{"compound": "trigonal ScInRb2S4", "space_group": "P-3m1", "method": "HSE06", "energy of formation [eV/atom]": -1.45}
{"compound": "Sc2InN3", "space_group": "P-3m1", "system": "+0.5% uniaxial strain along [0001]", "method": "PBEsol", "energy relative to the unstrained cell [meV/atom]": 0.274, "uniaxial stress, positive in tension [GPa]": 1.719}
{"compound": "monoclinic Zn2AuAg3Mg2Ca2", "space_group": "C2", "method": "PBEsol", "energy of formation [eV/atom]": -0.30}
{"compound": "tetragonal Ru2CaGeAs", "space_group": "I4mm", "method": "PBEsol", "density of states within about 0.2 eV of the Fermi level [states/eV per atom]": 0.551, "shear modulus (Hill average) [GPa]": 61.59, "Young's modulus (Hill average) [GPa]": 157.8, "elastic constant C11 [GPa]": 219.0, "elastic constant C12 [GPa]": 88.50, "elastic constant C13 [GPa]": 78.22}
{"compound": "monoclinic ordered MgTe0.75S0.25", "space_group": "Cm", "method": "PET-MAD-S 1.6 (machine-learned potential)", "transverse speed of sound in a polycrystal [km/s]": 1.925, "elastic Debye temperature [K]": 206.1}
{"compound": "monoclinic AgFrF5", "space_group": "C2/m", "method": "HISS", "density of states within about 0.2 eV of the Fermi level [states/eV per atom]": 0.058}
{"compound": "hexagonal AlPd2Sr", "space_group": "P63/mmc", "method": "HSE06", "theoretical band gap [eV]": 0.00}
{"compound": "cubic GaCoRuZr", "space_group": "F-43m", "method": "HSE06", "remark": "without LO-TO splitting", "top optical phonon [cm-1]": 240}
{"compound": "CaYRh2", "space_group": "P4/mmm", "method": "r²SCAN", "remark": "doubtful", "density of states within about 0.2 eV of the Fermi level [states/eV per atom]": 0.405, "mean Fermi velocity [10⁵ m/s]": 6.401}
{"compound": "orthorhombic GaNi2Cu2Zr", "space_group": "Imm2", "method": "r²SCAN+SOC", "density of states within about 0.2 eV of the Fermi level [states/eV per atom]": 0.693}
{"compound": "trigonal SrGe2Se3", "space_group": "P-3m1", "method": "PBEsol", "volume [Å³/atom]": 24.4}
{"compound": "Ga6N4PAs", "space_group": "P3m1", "method": "HSE06", "remark": "doubtful: it includes the strain energy of another functional's geometry", "energy of formation [eV/atom]": -0.27}
{"compound": "cubic AuSr2", "space_group": "Fm-3m", "system": "in the unit cell of Sr2Ir", "method": "HSE06", "density of states within about 0.2 eV of the Fermi level [states/eV per atom]": 0.798, "mean Fermi velocity [10⁵ m/s]": 5.262}
{"compound": "ScNiZn4", "space_group": "P-6m2", "system": "on the lattice of YNiZn4", "method": "r²SCAN", "resistivity from phonons at 300 K (in the basal plane) [μΩ cm]": 62.00, "resistivity from phonons at 300 K (along c) [μΩ cm]": 35.00, "electron-phonon coupling constant λ": 0.949, "electrons' mean free path at 300 K [nm]": 3.118}
{"compound": "trigonal Mn2CaP2", "space_group": "P-3m1", "system": "+0.75% uniaxial deformation along [0001]", "method": "TPSS", "net moment [μB/atom]": 0.84}
{"compound": "rhombohedral ordered Cd0.25Hg0.5Zn0.25S", "space_group": "R3m", "method": "r²SCAN", "hole mass (harmonic mean over directions) [m_e]": 0.213}
{"compound": "9R-BaRuO3", "space_group": "R-3m", "system": "-3.6% uniaxial strain along [11-20]", "method": "PET-OMat-S (machine-learned potential)", "volume [Å³/atom]": 14.0, "experiment": "unstrained BaRuO3 (R-3m): volume = 13.78 Å³/atom (diffraction)"}
{"compound": "AuAg2Zn", "space_group": "P4/mmm", "system": "on the lattice of AuCu2Zn", "method": "rMS-RPBEl", "density of states within about 0.2 eV of the Fermi level [states/eV per atom]": 0.262, "mean Fermi velocity [10⁵ m/s]": 10.32}
{"compound": "rhombohedral BiLiS2", "space_group": "R-3m", "system": "biaxially strained by +0.75% in the (0001) plane", "method": "r²SCAN", "theoretical band gap [eV]": 1.71}
{"compound": "orthorhombic RhAlMo2", "space_group": "Pmm2", "method": "vdW-DF2", "density of states within about 0.2 eV of the Fermi level [states/eV per atom]": 0.649, "mean Fermi velocity [10⁵ m/s]": 3.527}
{"compound": "MgScTiCSn", "space_group": "Pmmm", "method": "r²SCAN", "longest distance from Ti to its first shell of neighbours [Å]": 2.139}
{"compound": "rhombohedral SnMgSe3", "space_group": "R-3", "method": "r²SCAN", "remark": "without LO-TO splitting", "top optical phonon [cm-1]": 245}
{"compound": "Heusler ScPd2In", "space_group": "Fm-3m", "method": "r²SCAN", "volume [Å³/atom]": 17.4}
{"compound": "tetragonal SnScTe", "space_group": "P4/nmm", "method": "LDA", "volume [Å³/atom]": 23.4}